First-principles data

At the DFT (PBEsol) level, Hf2NbB6 in P6/mmm shows a volume per atom of 9.5 A^3/atom.

According to PET-OMAD-S (machine-learned potential), ordered ZnTe0.4S0.2Se0.4 in P1 (ordered, space group P1, 39% unlike pairs) has a volume per atom of 23.8 A^3/atom.

According to SevenNet-0 (machine-learned potential), IrMn2N in P-6m2 has a volume per atom of 11.3 A^3/atom.

At the MACE-MPA-0 (machine-learned potential) level, Cd2InSbO6 in R3 (+2.25% uniaxial strain along [0001]) shows a volume per atom of 13.2 A^3/atom.

At the HSE06+D3(BJ) level, C6H16Cu2N2O12 in P-1 shows a volume per atom of 9.2 A^3/atom. When it is measured, the volume is 9.22 Å³/atom (293 K, diffraction).

At the r2SCAN meta-GGA level, HfSr2Se4 in P21/m shows a volume per atom of 30.9 A^3/atom.

According to MS1, Mo5W2Ta in P42/mmc has a volume per atom of 15.8 A^3/atom.

At the DFT (PBEsol) level, TiW2Si2C5 in P3m1 shows a volume per atom of 11.8 A^3/atom.